Simulation summary

trigonal BaMgAsH (11-20) in P3m1, trigonal, t_film = 4.5 Å by HSE06 → calculated smallest valence-to-conduction band gap at the same k-point 2.347 eV
ilmenite MgTiO3 (10-11), t_film = 12.5 Å by HISS → calculated smallest valence-to-conduction band gap at the same k-point 5.996 eV; vs measured: bulk MgTiO3 (R-3): band gap 3.7 eV (298 K)
ScCuO2, (11-20) film, about 10 Å thick, with In for the outermost Sc by HSE06 → calculated smallest valence-to-conduction band gap at the same k-point 2.101 eV
monoclinic Mg2CdSe3 in Cc, monoclinic by N12-SX → calculated smallest valence-to-conduction band gap at the same k-point 2.996 eV
rhombohedral Ti2Se3 (10-11) in R-3c, rhombohedral, t_film = 5.2 Å by HSEsol → calculated smallest valence-to-conduction band gap at the same k-point 0.761 eV
Rb5H3Cl2 in C2/m, (100) surface, 6.2 Å film by r2SCAN → calculated smallest valence-to-conduction band gap at the same k-point 3.057 eV
orthorhombic CsRbPdS2 (010) in Imm2, orthorhombic, t_film = 11.0 Å by r2SCAN+SOC → calculated smallest valence-to-conduction band gap at the same k-point 0.871 eV
monoclinic CdHg2Se3 (010) in Cc, monoclinic, t_film = 6.5 Å by HSE06 → calculated smallest valence-to-conduction band gap at the same k-point 1.628 eV
monoclinic Al2Ge2O7 (001) in C2/c, monoclinic, t_film = 4.6 Å by PBEsol → calculated smallest valence-to-conduction band gap at the same k-point 3.227 eV
trigonal BaMoSbO6 (11-20) in P312, trigonal, t_film = 5.4 Å by HSE06 (remark: doubtful) → calculated smallest valence-to-conduction band gap at the same k-point 0.663 eV
monoclinic AlB5N6 (100) in C2, monoclinic, t_film = 4.0 Å by HISS → calculated smallest valence-to-conduction band gap at the same k-point 2.452 eV
monoclinic ordered Ga0.5Al0.5As0.25Sb0.75 (010) in Cm, monoclinic, t_film = 4.3 Å by rMS-RPBEl → calculated smallest valence-to-conduction band gap at the same k-point 1.635 eV
Li2O in Fm-3m, (311) surface, 13.8 Å film by HSE06 → calculated smallest valence-to-conduction band gap at the same k-point 4.203 eV
orthorhombic ordered In0.5Ga0.5N (010) in Pmc21, orthorhombic, t_film = 11.6 Å by r2SCAN → calculated smallest valence-to-conduction band gap at the same k-point 0.753 eV; vs measured: In0.5Ga0.5N (alloy, wurtzite, P63mc): band gap 1.75 eV (film, 295 K, optical absorption)
InAl2BAs4 in R3m, (11-20) surface, 9.8 Å film by HSE06 → calculated smallest valence-to-conduction band gap at the same k-point 1.344 eV
monoclinic KGaSe2 (001) in C2/c, monoclinic, t_film = 5.4 Å by HISS → calculated smallest valence-to-conduction band gap at the same k-point 3.869 eV
orthorhombic Sc2InN3 (010) in Pmmn, orthorhombic, t_film = 6.8 Å by HSE06 → calculated smallest valence-to-conduction band gap at the same k-point 2.571 eV
wurtzite MgS (11-20) in P63mc, hexagonal, t_film = 10.1 Å by r2SCAN+D4 → calculated smallest valence-to-conduction band gap at the same k-point 4.076 eV
tetragonal ordered In0.6Ga0.4As0.4Sb0.6 in I-4m2, tetragonal by HISS → calculated smallest valence-to-conduction band gap at the same k-point 0.475 eV, directionally averaged hole effective mass (harmonic mean) 0.074 m0
trigonal ordered AlP0.25As0.25Sb0.5 (11-20) in P3m1, trigonal, t_film = 6.2 Å by r2SCAN → calculated smallest valence-to-conduction band gap at the same k-point 0.974 eV
orthorhombic Pb3CdSSe3 in Imm2, orthorhombic, 2D form, number of layers: 2 by optB88-vdW → calculated smallest valence-to-conduction band gap at the same k-point 1.161 eV
Cd2ZnSe3 in Cmc21, (110) surface, 4.1 Å film by r2SCAN → calculated smallest valence-to-conduction band gap at the same k-point 2.759 eV; vs measured: bulk Cd2ZnSe3 (alloy, P63mc): band gap 1.99 eV (295 K, photoluminescence)
hexagonal Y2LuScO6 (11-20) in P-6m2, hexagonal, t_film = 5.4 Å by HSE06 → calculated smallest valence-to-conduction band gap at the same k-point 3.783 eV
monoclinic ordered MoS0.5SeTe0.5 in Cm, monoclinic, 2D form, 1-layer-thick film by HISS → calculated smallest valence-to-conduction band gap at the same k-point 1.971 eV, directionally averaged hole effective mass (harmonic mean) 0.582 m0